Computed values

Measurements on InTaO4 (P2/c) find a volume of 11.98 Å³/atom (diffraction). We ran MACE-MPA-0 (machine-learned potential) on orthorhombic InTaO₄ (Cmmm, orthorhombic) and found that its V/N is 12.9 Å^3/atom.
We ran r2SCAN meta-GGA on hexagonal K₄Na₂PSb (P6̄m2, hexagonal) and found that its lowest zone-center optical phonon frequency (negative if imaginary) is 54.23 1/cm.
When orthorhombic ordered Hf₀.₅Zr₀.₅O₂ (Cmmm, orthorhombic) (at 6 GPa) is calculated with r2SCAN meta-GGA (remark: without LO-TO splitting), the top zone-centre optical mode is 827 1/cm.
We ran DFT (PBEsol) on tetragonal KBe₄As₃ (P4/mmm, tetragonal) and found that its elastic Debye temperature θD is 372.1 K.
When cubic MgNbIrNi (F4̄3m, cubic) is calculated with SevenNet-l3i5 (machine-learned potential), the ΔHf is -0.34 eV atom⁻¹.
When orthorhombic In₄AlP₄As (Imm2, orthorhombic) is calculated with r2SCAN meta-GGA, the lowest zone-center optical phonon frequency (negative if imaginary) is 50.51 1/cm, the κl,avg (300 K) is 23.30 W/m·K and the mean phonon thermal conductivity κph at 300 K, excluding phonon-isotope scattering is 23.35 W/m·K.
When monoclinic Li₂HgSnSSe₃ (Cm, monoclinic) is calculated with PET-OMAD-S (machine-learned potential), the lowest zone-center optical phonon frequency (negative if imaginary) is 39.16 1/cm.
We ran DFT (PBEsol) on HgBeZn2S4 (R3m) (remark: doubtful) and found that its orientationally averaged electronic relative permittivity εr,∞ is 6.827 and its zero-frequency electronic refractive index (directional average) is 2.613.
Experiment gives TaB2 (P6/mmm) a volume of 8.98 Å³/atom (diffraction). We ran DFT-LDA on AlB2-type TaB₂ and found that its V/N is 8.9 Å^3/atom.
We ran optB88-vdW on orthorhombic Ca₂CdO₃ (Immm, orthorhombic) and found that its V/N is 13.6 Å^3/atom.
When LiRh2Al (Fm-3m) is calculated with DFT (PBEsol), the average DOS within approximately ±0.2 eV of the Fermi level is 0.704 states/eV per atom and the average Fermi velocity is 5.456 10⁵ m/s.
We ran PET-OMat-S (machine-learned potential) on trigonal In₄Ga₂N₅As (P3m1, trigonal) and found that its bulk modulus K is 102 GPa.
We ran DFT-LDA on tetragonal Rb₂MoH₄Br₂ (I4/mmm, tetragonal) and found that its V/N is 20.1 Å^3/atom.
We ran HSE06+D3 on YHBr2 (P63/mmc) and found that its calculated energy band gap is 4.70 eV.
We ran DFT-LDA on trigonal CaCo₂O₆ (P3̄1m, trigonal) (remark: doubtful: it includes the strain energy of another functional's geometry) and found that its ΔHf is -1.65 eV atom⁻¹.
When tetragonal CaPd₂P₄ (I4/mmm, tetragonal) is calculated with HSE06 hybrid DFT, the V/N is 18.9 Å^3/atom.
When In5As3SO2 (Pmm2) (+1.6% uniaxial strain along [100]) is calculated with PET-OMat-S (machine-learned potential) (remark: without LO-TO splitting), the top zone-centre optical mode is 469 1/cm.
We ran DFT-LDA on tetragonal Ba₂SeF₂ (I4/mmm, tetragonal) and found that its lowest zone-center optical phonon frequency (negative if imaginary) is 79.97 1/cm.
Measurements on Ti2O3 (R-3c) find a volume of 10.53 Å³/atom (diffraction). When monoclinic Ti₂O₃ (C2/m, monoclinic) is calculated with SevenNet-l3i5 (machine-learned potential), the V/N is 10.8 Å^3/atom.
When Sr2Ca4Te3Se3 (C2/m) is calculated with WC, the directional harmonic mean hole mass ⟨1/mh*⟩⁻¹ is 0.364 m_0.
We ran HSE06+D3(BJ) on Hf2TiSe3S3 (P1) (at 3 GPa) and found that its calculated energy band gap is 0.36 eV.
When BN (P-6m2) is measured, a = 2.504, c = 6.674 Å (α-BN, graphite type). When hexagonal BN (P6̄m2, hexagonal) is calculated with r2SCAN+rVV10 (remark: doubtful), the unit cell dimension c is 6.508 Å.
When trigonal Zn₄SSeTe₂ (P3m1, trigonal) is calculated with r2SCAN meta-GGA, the calculated energy band gap is 0.97 eV.
When tetragonal Y₅Zn (P4/mmm, tetragonal) is calculated with HISS, the average DOS within approximately ±0.4 eV of the Fermi level is 1.071 states/eV per atom.
When orthorhombic TiRh₅ (Cmmm, orthorhombic) (+2% uniaxial strain along [001], other dimensions held) is calculated with HSE06 hybrid DFT, the lowest zone-center optical phonon frequency (negative if imaginary) is 121.2 1/cm.
When rhombohedral Sn₃NO₄F₃ (R3, rhombohedral) (at 5 GPa) is calculated with vdW-DF3-opt2, the calculated energy band gap is 1.15 eV.
When monoclinic PbGe₂Br₆ (C2/m, monoclinic) is calculated with optB88-vdW, the calculated energy band gap is 2.25 eV.
We ran PET-OMat-S (machine-learned potential) on orthorhombic CdBe₄S₂Se₃ (Imm2, orthorhombic) (-1.5% uniaxial strain along [010]) and found that its strain energy is 1.496 meV per atom and its σ (uniaxial, tension positive) is -1.779 GPa.
When rhombohedral Cu₂SnCl₆ (R3, rhombohedral) (+3% biaxial strain in the (0001) plane) is calculated with TASK, the calculated Eg (direct) is 1.139 eV.
When tetragonal Cs₂MoF₅ (P4/mmm, tetragonal) (-0.75% biaxial strain in the (001) plane) is calculated with DFT-LDA (remark: not the ground state), the magnetic moment per atom is 0.38 Bohr magnetons per atom.
When Al2SnTe (I-42d) is calculated with r2SCAN+D3(BJ), the directional harmonic mean hole mass ⟨1/mh*⟩⁻¹ is 0.222 m_0.
We ran r2SCAN+D3(BJ) on orthorhombic TiW₂MoSi₈ (Pmmm, orthorhombic) and found that its V/N is 13.3 Å^3/atom.